DFT-PBEsol gives iron diantimonide (I4/mcm) (-1% uniaxial strain along [001]) an electronic DOS in a window of about ±0.2 eV centered on the Fermi energy of 0.833 states/eV per atom, a maximum local spin moment of 1.477 μB, a ΔE vs. the undeformed cell of 0.908 meV/atom and a uniaxial tensile stress (negative in compression) of -1.611 GPa. PW91 gives GeSi₂ (C2/m) (-1.5% biaxial strain in the (001) plane) a calculated smallest direct gap of 1.176 eV. PET-OMat-S (machine-learned potential) gives Nb2RuC (P63/mmc) a C44 of 60.02 GPa, a VRH Poisson's ratio of 0.328, a polycrystalline longitudinal sound velocity of 6.330 km/s, a vt (polycrystal) of 3.204 km/s and a Debye temperature derived from elastic moduli of 442.2 K. DFT-HSE06 gives a sheet of MoTe2 (-1% biaxial strain in its plane) an electron affinity χ of 3.53 eV. DFT-r2SCAN predicts that CoNi₃Si₈ (Pm3̄m) (+1% biaxial strain in the (001) plane) (remark: doubtful) has an electronic DOS in a window of about ±0.4 eV centered on the Fermi energy of 0.144 states/eV per atom. DFT-r2SCAN predicts that NiPtV (Imm2) has an electronic DOS in a window of about ±0.2 eV centered on the Fermi energy of 0.750 states/eV per atom and an avg. Fermi velocity vF of 3.831 10⁵ m/s. GFN1-xTB (tight binding) predicts that ordered Ge₀.₂Si₀.₈ (Imma) has an atomic volume of 22.4 Å^3/atom. SevenNet-l3i5 (machine-learned potential) predicts that GeSb₂SnTe₅ (P1) (P1 order with 44% unlike pairs) has an atomic volume of 33.5 Å^3/atom. DFT-r2SCAN gives Au₃PdSn (P3m1) (-0.75% biaxial strain in the (0001) plane) an ε⊥ (normal to the (0001) plane) of 0.994 %. DFT-r2SCAN gives ordered InTe₀.₅S₀.₅ (Fmmm) (-0.8% biaxial strain in the (001) plane) an atomic volume of 29.9 Å^3/atom. PET-OMat-S (machine-learned potential) predicts that rock-salt chromium mononitride (Fm3̄m) (remark: not the ground state) has an atomic volume of 8.8 Å^3/atom. Experiment gives it a volume of 8.92 Å³/atom (diffraction). r2SCAN+rVV10 gives InNaO (P4/mmm) an atomic volume of 16.1 Å^3/atom. DFT-PBEsol predicts that CoMo₂S₄ (C2/m) (+1% biaxial strain in the (001) plane) has a d_max from S to its first coordination shell of 2.555 Å and an ε⊥ (normal to the (001) plane) of -0.754 %. DFT-PBE predicts that zirconium dioxide (Pbcn) has a calculated smallest direct gap of 4.143 eV. Experimentally, ZrO2 (monoclinic, P21/c) has a smallest direct gap of 5.3 eV (electron energy loss spectroscopy). DFT-PBE gives O₉Sn₂Sr₃Zr (Cmmm) an atomic volume of 14.1 Å^3/atom. DFT-PBEsol gives PdScZn (Cmcm) a unit cell dimension a of 4.261 Å, a b of 9.009 Å, a c lattice constant of 5.213 Å, a ρ of 7.195 g/cc and an average distance from each atom to its closest neighbor of 2.662 Å. In experiments on it, a = 4.295, b = 9.077, c = 5.279 Å (single crystal, single-crystal X-ray diffraction, on the paper's own axes). DFT-HSE06 gives SSe₂Sn₃ (P3̄m1) (remark: doubtful: the step to a band edge, which was taken from another method's bands, may not hold here) a calculated band gap of 0.00 eV. r2SCAN+SOC gives GeTa (I4̄m2) an electronic DOS in a window of about ±0.2 eV centered on the Fermi energy of 0.527 states/eV per atom. DFT-PBEsol predicts that Co₃Cu₃Pt₂ (P4mm) (-1% biaxial strain in the (001) plane) has an electronic DOS in a window of about ±0.2 eV centered on the Fermi energy of 0.891 states/eV per atom, a spin polarization around the Fermi energy of -52.58 %, a maximum local spin moment of 1.695 μB, a ΔE vs. the undeformed cell of 1.739 meV/atom and a ⟨σ∥⟩ (tension positive) of -2.294 GPa. DFT-PBE predicts that CuBiOTe (P4/nmm) (+0.5% biaxial strain in the (001) plane) has a unit cell dimension a of 4.081 Å, a c lattice constant of 9.680 Å, a ρ of 8.572 g/cc, an average distance from each atom to its closest neighbor of 2.525 Å, a shortest Bi–X distance (X in the first shell) of 2.378 Å and a d_max from Bi to its first coordination shell of 2.378 Å. Experiment gives unstrained CuBiOTe (P4/nmm) a = 4.035, c = 9.516 Å (polycrystal, X-ray diffraction). DFT (LDA) gives Co₃Ge₄Ni₄ (P3m1) (+1% biaxial strain in the (11-20) plane) an electronic DOS in a window of about ±0.4 eV centered on the Fermi energy of 0.852 states/eV per atom. PET-MAD-S 1.6 (machine-learned potential) predicts that wurtzite aluminium phosphide has a lowest Γ-point phonon frequency excluding acoustic modes (imaginary reported as negative) of 113.3 cm^-1. DFT-r2SCAN gives Cs3TaO8 (I-42m) a ρ of 5.117 g/cc, an average distance from each atom to its closest neighbor of 1.918 Å, a unit cell dimension a of 7.442 Å, a c lattice constant of 8.291 Å and an average distance from the Cs site to its first coordination shell of 3.221 Å. Measurements on it find a = 7.38, c = 8.36 Å (K3CrO8 type). GFN1-xTB (tight binding) predicts that ordered In₀.₁₂₅Ga₀.₇₅Al₀.₁₂₅N (P4̄2m) (+1.2% biaxial strain in the (001) plane) has an atomic volume of 13.5 Å^3/atom.